With r2SCAN+rVV10, we obtain for Ge<sub>2</sub>BiInTe<sub>5</sub> (R3m) (remark: doubtful: it includes the strain energy of another functional's geometry) a formation energy of -0.18 eV atom⁻¹.

With DFT (PBE), we obtain for ZrHg<sub>3</sub> (Pm-3m) a formation energy of -0.08 eV atom⁻¹.

Calculations on Sc2InYN4 (P2/m) with PET-MAD-S 1.6 (machine-learned potential) yield a formation energy of -1.57 eV atom⁻¹.

Calculations on Al<sub>2</sub>PAs (P-4m2) with LAK yield a formation energy of -0.66 eV atom⁻¹.

Calculations on titanium orthosilicate (F-43m) with PBE+rVV10L yield a formation energy of -2.92 eV atom⁻¹.

Calculations on MgY<sub>4</sub>ScOs<sub>2</sub> (R-3m) with PET-OMat-S (machine-learned potential) yield a formation energy of -0.06 eV atom⁻¹.

With PBE+D3(BJ), we obtain for Rb2CaH2Cl2 (P4/mmm) a formation energy of -1.35 eV atom⁻¹.

Calculations on SnSiO<sub>4</sub> (P2<sub>1</sub>) with r2SCAN meta-GGA (remark: doubtful: it includes the strain energy of another functional's geometry) yield a formation energy of -2.22 eV atom⁻¹.

As measured, Sc2O3 (Ia-3) has a formation enthalpy of -1908 kJ/mol (298 K, Kubaschewski thermochemical tables). With MACE-MPA-0 (machine-learned potential), we obtain for Sc2O3 (Pna21) a formation energy of -3.63 eV atom⁻¹.

Calculations on CeOS (F-43m) with DFT (PBE) yield a formation energy of -2.16 eV atom⁻¹.

Calculations on Ga<sub>3</sub>Ge<sub>2</sub> (P4/mbm) with DFT (PBE) yield a formation energy of 0.15 eV atom⁻¹.

Calculations on W<sub>2</sub>S<sub>3</sub>Se (P-3m1) with MACE-MPA-0+D3(BJ) (machine-learned potential) yield a formation energy of -0.86 eV atom⁻¹.